Calculated properties

DFT-HSE06 predicts that CdSiN2 in Pna21 has a calculated E$_{gap}$ of 2.86 eV. DFT-r2SCAN predicts that Cs$_{2}$GeCl$_{6}$ (caesium hexachlorogermanate) in No. 225 has a compression modulus of 12 GPa. DFT-r2SCAN predicts that LiNb5O8 in P21/c has a magnetic moment per atom of 0.00 μB/atom. the study of adsorption in HSE06 (starting from r2SCAN's structures) gives the (101) surface of CuZn3InS5 in C2221 a HSE06 ΔE$_{ads}$(O) of 2.52 eV, a HSE06 ΔE$_{ads}$(S) of 0.90 eV and an E$_{ads}$(O) − E$_{ads}$(S) (HSE06) of 1.611 eV. DFT-r2SCAN gives PdSi31B16P16 in C2 a highest magnetic moment on any atom of 0.33 μ_B and a saturation magnetisation μ_0M_s of 0.02 T. r2SCAN+rVV10 predicts that La4P2I3 in P-3m1 has an E$_{f}$ of -1.76 eV atom⁻¹. DFT-r2SCAN gives ordered Ni$_{3}$Ge$_{0.5}$Si$_{0.5}$ in No. 123 a magnetic moment per atom of 0.00 μB/atom. OFR2 gives C15 Ni$_{2}$Ca in No. 227 an E$_{f}$ of -0.16 eV atom⁻¹. DFT-r2SCAN predicts that TcTa$_{3}$Lu$_{12}$O$_{28}$ in No. 5 has an E$_{f}$ of -3.54 eV atom⁻¹. DFT-r2SCAN predicts that NaYI4 in P2/c, #13 has an average volume per atom of 42.0 Å³/atom. DFT-r2SCAN predicts that Ag$_{4}$Mg$_{6}$La(11$\bar{2}$0) surface in No. 187 has a surface energy per unit area of 0.88 J m⁻². DFT-r2SCAN gives NbTi$_{5}$C$_{3}$ in No. 12 an average volume per atom of 13.5 Å³/atom. r2SCAN+rVV10 gives Sc$_{6}$Se$_{5}$ in No. 12 a magnetic moment per atom of 0.00 μB/atom. r2SCAN+rVV10 predicts that Pt$_{2}$Sr$_{3}$(10$\bar{1}$1) surface in No. 148 has a surface energy per unit area of 0.68 J m⁻². r2SCAN+rVV10 gives SnBa$_{4}$S$_{5}$ in No. 166 an average volume per atom of 31.0 Å³/atom. DFT-r2SCAN predicts that GaRh$_{2}$Ge$_{2}$ in No. 164 has a calculated E$_{gap}$ of 0.00 eV. QSGW with the vertex gives Mg$_{3}$Te$_{2}$Se in No. 9 a bandgap E$_{g}$ (QSGW + vertex) of 4.06 eV and a smallest direct gap in vertex-corrected quasiparticle self-consistent GW of 4.06 eV. DFT-r2SCAN predicts that Ruddlesden–Popper Ti$_{2}$Sr$_{3}$O$_{7}$ in No. 139 has a shear modulus of 93 GPa and an elastic modulus of 232 GPa. DFT-r2SCAN predicts that Zn4Sn3WP16O48 in P1 has an E$_{f}$ of -2.09 eV atom⁻¹. r2SCAN+U+rVV10 gives BiNiO$_{5}$As in No. 2 an average volume per atom of 12.8 Å³/atom. Experimentally, BiNiO5As (P-1) has a volume of 12.98 Å³/atom (diffraction). DFT-r2SCAN gives Ir$_{2}$HfMg in No. 225 an E$_{f}$ of -0.93 eV atom⁻¹. DFT-r2SCAN gives ordered Cd$_{0.125}$Zn$_{0.875}$S(100) surface in No. 216 a surface energy per unit area of 0.72 J m⁻². G0W0@r2SCAN, before the exciton predicts that calcite-type indium(III) borate in No. 167 has a calculated G₀W₀ quasiparticle gap (excitonic effects neglected) of 5.66 eV. r2SCAN, at 300 K with vibrations gives Hf$_{3}$GeN in No. 63 a vibrationally corrected r²SCAN volume at 300 K of 16.25 Å³/atom. DFT-r2SCAN gives B20 GaPd(100) surface an adsorption energy of intact H$_{2}$S (r²SCAN) of -0.52 eV. r2SCAN+rVV10 gives SnBeAsP(010) surface in No. 9 a VBM depth below vacuum of 5.23 eV. DFT-r2SCAN predicts that WRu3 in P63/mmc has a compression modulus of 335 GPa. DFT-HSE06 gives GeAs$_{4}$Se$_{7}$ in No. 164 a calculated E$_{gap}$ of 0.74 eV. DFT-r2SCAN predicts that Ni$_{3}$Si$_{4}$ in No. 166 has a lowest antisite pair formation energy of 1.62 eV. DFT-r2SCAN predicts that Mg$_{2}$AlO$_{5}$B(010) surface in No. 55 has a VBM depth below vacuum of 4.52 eV. DFT-r2SCAN predicts that orthorhombic MoCaO$_{3}$ has an E$_{f}$ of -2.61 eV atom⁻¹. In experiments on it, the formation enthalpy is -296 kcal/mol, or -2.57 eV/atom (298 K). r2SCAN+rVV10 predicts that AlTa$_{3}$ in No. 63 has a shear modulus of 84 GPa and an elastic modulus of 220 GPa.